## Sr2BaO3 in Immm
r²SCAN results
G: 49 GPa
E: 124 GPa

## CoAgF6 in P-1, temperature: 300
Boltzmann equation in r2SCAN results
remark: without scattering by spins
κl,avg (300 K, phonon BTE, r2SCAN): 4.01 W/m-K
κ_lat along the lowest-conductivity axis (T = 300 K, r²SCAN): 2.41 W/m-K
maximum-to-minimum directional phonon thermal conductivity ratio at 300 K from the r²SCAN functional: 2.26

## FeHo3O6 in R-3
Boltzmann equation in r2SCAN results
off-diagonal share of the lattice thermal conductivity at 300 K from r2SCAN Boltzmann transport: 5.84 %
mean phonon Γ/ω at 300 K (r2SCAN BTE): 2.22 %

## cubic antiperovskite lithium oxychloride
HSE results
calculated minimum direct band gap: 6.43 eV
ρ_calc: 2.11 g/cc
ΔE vs. competing phases: 29 meV per atom

## Cu2ZnIn2Se5 in C2221
HSE results
heat of formation: -0.65 eV per atom

## Ag2InGaTe4 in I-4
HSE06+D3 results
calculated band gap: 1.27 eV
expt.: AgGa0.5In0.5Te2 (alloy, I-42d): band gap = 1.12 eV (film, 295 K, optical absorption edge)

## ordered Sc2Te0.5S2.5 in C2/m, temperature: 300
HSE results
κL along the highest-κL direction (BTE, HSE06, 300 K): 6.89 W/m-K
average isotopically pure lattice thermal conductivity at 300 K (BTE, HSE06): 4.28 W/m-K
relative weight of the four-phonon channel in the scattering of phonons that carry heat, from HSE06-based Boltzmann transport at 300 K: 7.1 %
Λ at κ_cum/κL = 0.5 (HSE06 phonon BTE, 300 K): 25.3 nm
a-axis lattice thermal conductivity at 300 K (BTE, HSE06): 3.51 W/m-K
HSE06 phonon thermal conductivity in the b direction at 300 K from Boltzmann transport theory: 6.89 W/m-K

## Sc5P4S (310) surface in I4/m
r²SCAN results
work function Φ: 3.78 eV

## Gd3Pd4 in R-3
r²SCAN results
proportion of the positive part of the thermal expansion coefficient α at 300 K cancelled by phonons with Grüneisen parameter γ < 0, from the r2SCAN functional: 1 %
orientationally averaged coefficient of linear thermal expansion αL at 300 K from fully quasiharmonic r²SCAN calculations: 13.3 10⁻⁶/K

## Hf2Zn3 in Cmcm, (100) surface
r²SCAN results
surface energy per unit area: 1.89 J/m²

## ordered Cd0.8Zn0.2Se in R3m
MPB, on r2SCAN with the gap of HSE06 results
minimum center-to-center spacing of two waveguides at a wavelength of 1550 nm: 1603 nm

## scheelite-type barium molybdate
r2SCANh results
calculated minimum direct band gap: 5.44 eV
ρ_calc: 4.93 g/cc
ΔE vs. competing phases: -119 meV per atom
expt.: optical gap = 4.47 eV (scheelite, powder, ball-milled 30 min at 850 rpm, crystallite size 27 nm, UV-Vis absorption), density = 4.975 g/cm³ (298 K)

## CuYS2 in Pnma
r²SCAN results
bulk modulus: 77 GPa

## In4AgSr (100) surface in Cmcm
r²SCAN results
work function Φ: 3.82 eV

## HgCu2SiS4 in I-42m
r²SCAN results
G: 30 GPa
E: 81 GPa

## Ba3P6O6N8 (10-10) surface in P-3
r²SCAN results
ionisation energy: 5.25 eV

## VMnS3 in P21/m
r²SCAN results
maximum local magnetic moment: 3.67 μB
volume magnetization μ0M: 0.00 T
magnitude of the spin polarisation P at the Fermi energy: 0.00 %

## Ge2N3H in Cmc21
r²SCAN results
ρ_calc: 4.51 g/cc
ΔE vs. competing phases: -8 meV per atom
cohesive energy: 4.29 eV per atom

## Al7Cu2Y3 (11-26) surface in R-3m
r²SCAN results
surface energy per unit area: 1.44 J/m²

## chalcopyrite BeGeAs2
ensemble Monte Carlo (on r2SCAN's valleys corrected by HSE06) results
electron drift velocity at 100 kV/cm and 600 K: 0.44 10⁷ cm/s

## MgBeSe2 in I-42d
a thermal average over PBEsol's bands (fitted to HSE06's) results
electron conductivity effective mass (HSE06): 0.389 m_e

## Ni2Sr3O5 in Immm
Meep, on r2SCAN+U with the gap of HSE06 results
extinction ratio of the wire grid at 365 nm: 3.4 dB
transmittance of the wire-grid polariser at a wavelength of 365 nm: 89 %

## Zn2HgTe3 in Imm2, temperature: 300
r2SCAN+rVV10 results
c-axis κ_lat at 300 K from first-principles Boltzmann transport (r²SCAN): 1.97 W/m-K

## Nb3YO9 in P21/m
r²SCAN results
magnetic moment: 0.00 μB/atom

## AuK4Cs5 in I4/m
r²SCAN results
ρ_calc: 1.79 g/cc
ΔE vs. competing phases: 60 meV per atom
cohesive energy: 1.04 eV per atom
DOS(EF): 0.69 per eV per atom

## AgGe2Te3 in Immm
r2SCAN+rVV10 results
G: 27 GPa
E: 70 GPa

## strontium subnitride in R-3m
Meep, on r2SCAN+rVV10 results
extinction ratio of the wire grid at 365 nm: 10.5 dB
transmittance of the wire-grid polariser at a wavelength of 365 nm: 64 %

## BiBa3N in P63/mmc
phonons at Γ and the response to a field (r2SCAN) results
static dielectric constant εs (AMSET input): 34.5
effective polar-optical-phonon (POP) energy: 21 meV

## Tl2GeS3 in P-1
r2SCAN's bands fitted to HSE06's (with spin-orbit coupling) results
Eg used (HSE06+SOC): 2.53 eV

## Sn4Pd2Ni in C2/m
anisotropic Eliashberg theory in r2SCAN results
anisotropic Migdal–Eliashberg critical temperature Tc calculated with r²SCAN: 0.0 K

## MgCa2Li4Si2N6 in C2/m
r²SCAN results
bulk modulus: 109 GPa

## GaBiTe in Pnma
r2SCAN+rVV10 results
ρ_calc: 7.20 g/cc
ΔE vs. competing phases: 24 meV per atom
cohesive energy: 2.95 eV per atom